Calculated properties

HSE06 predicts that CaScCu2Pb2 in P-3m1 has a V/N of 22.4 A^3/atom. PBEsol predicts that Mg3CuAg2 in P4/mmm (on the lattice of Mg3AuAg2) has a phonon contribution to the basal-plane electrical resistivity at 300 K of 4.793 μΩ-cm, a 300 K lattice-scattering resistivity along c of 5.268 μΩ-cm, an electron-phonon coupling parameter of 0.288 and an electron mean free path λ (300 K) of 19.86 nm. PBEsol predicts that kesterite MgCu2SnSe4 has a wavenumber of the lowest-lying optical phonon at the Brillouin zone centre (negative if imaginary) of 56.10 cm⁻¹. LDA gives CuZnScSe3 in Cm a V/N of 22.4 A^3/atom. optPBE-vdW predicts that MgCdZn3Se5 in Imm2 has a heat of formation of -0.81 eV/atom. r2SCAN+rVV10 predicts that ZrPt5As in P4/mmm has a mean density of states in a window of roughly ±0.2 eV centred on E_F of 0.357 states/eV per atom. PET-OMAD-S (machine-learned potential) predicts that BaBi in C2/m has a K_0 of 26 GPa. PET-OMat-S (machine-learned potential) gives PdAuIn2 in P-3m1 (+1.5% biaxial strain parallel to (0001)) a strain energy of 2.907 meV per atom and a mean in-plane stress (negative in compression) of 1.400 GPa. LDA predicts that TiSi5C6 in P3m1 has a V/N of 10.6 A^3/atom. r2SCAN predicts that scheelite lanthanum orthoniobate (remark: without LO-TO splitting) has a maximum zone-center phonon frequency (no LO-TO splitting) of 807 cm⁻¹. In the lab, LaNbO4 (monoclinic fergusonite, C2/c) shows a highest zone-centre phonon of 803.4 cm⁻¹ (powder, 300 K, Raman spectroscopy). ωB97X predicts that CuHg2ScSe4 in I-4 has a calculated minimum direct band gap of 5.788 eV. EAM (force field) gives Pd3Cu in P63/mmc an isotropic shear modulus μ (Hill approximation) of 47.67 GPa, a Young's modulus E in the Hill approximation of 131.1 GPa, an elastic tensor component C11 of 256.9 GPa, an elastic tensor component C12 of 156.4 GPa, an elastic tensor component C13 of 119.8 GPa and an elastic tensor component C33 of 266.2 GPa. PBEsol predicts that K3Sc3Se2STe3 in Cm ([100] axis strained uniaxially by +0.8%) has a wavenumber of the lowest-lying optical phonon at the Brillouin zone centre (negative if imaginary) of 79.66 cm⁻¹. mBEEF predicts that VMoC2 in R3m has a heat of formation of -0.26 eV/atom. r2SCAN+D3(BJ) predicts that Sb4S5 in P21 (pressure: 2 GPa) has a first-shell Sb bond distance (max.) of 2.507 Å and a ΔV/V of -10.99 %. r2SCAN predicts that ordered InP0.4As0.6 in I-4m2 has a harmonic average of the effective mass of holes over crystal directions of 0.085 m_0.